Calculations on L21 Pd$_{2}$MnIn with r²SCAN yield a volume of 16.2 Å³/atom.

Calculations on the (111) NiPt$_{2}$Zn surface (space group P4/mmm) with GGA-PBE yield a work function of 5.07 eV.

With GGA-PBE, we obtain for Ir2Be (space group I4/mcm) a calculated band gap of 0.00 eV.

With r2SCAN+rVV10, we obtain for the (0001) beta-zirconium nitride bromide surface an ionization energy of 6.49 eV.

Calculations on SiO2: α-quartz with 1 F and 2 H added, in charge state −1, structure 9722ab with our DFT code (PBEsol) yield an energy from the start of -1.25 eV.

Calculations on the (111) elpasolite cesium silver indium chloride surface (alternative termination) with r2SCAN+rVV10 (remark: may be polar) yield a surface energy of 0.50 J/m2.

Calculations on Rb$_{3}$IrF$_{6}$ (space group P2$_{1}$/c) with HSE06 yield a calculated least direct gap of 4.70 eV.

With r²SCAN, we obtain for chalcopyrite beryllium silicon nitride (space group I$\bar{4}$2d) a volume of 8.3 Å³/atom. In the lab, BeSiN2 (Pna21) shows a volume of 8.36 Å³/atom (diffraction).

With r²SCAN, we obtain for B2 PdAl (space group Pm-3m) a volume of 14.2 Å³/atom.

Calculations on the (11-20) surface of Pb2MgTeO6 (space group R-3) with r2SCAN+rVV10 yield a semilocal ionisation energy of 6.14 eV and a semilocal electron affinity of 2.88 eV.

Calculations on LiBiCr$_{2}$O$_{8}$ (space group P3) (spin polarization neglected) with r2SCAN+rVV10 yield a volume of 20.5 Å³/atom.

Calculations on CuScO$_{2}$:Mg (N_Mg = 10^19.85 cm⁻³, T$_{growth}$ = 1100 °C, anion share = 0.7, Cu share = 0) with VASP (PBEsol with hybrid band edges) yield a log10 of the holes per cm³ of 17.46 and a supersaturation of -0.385 eV.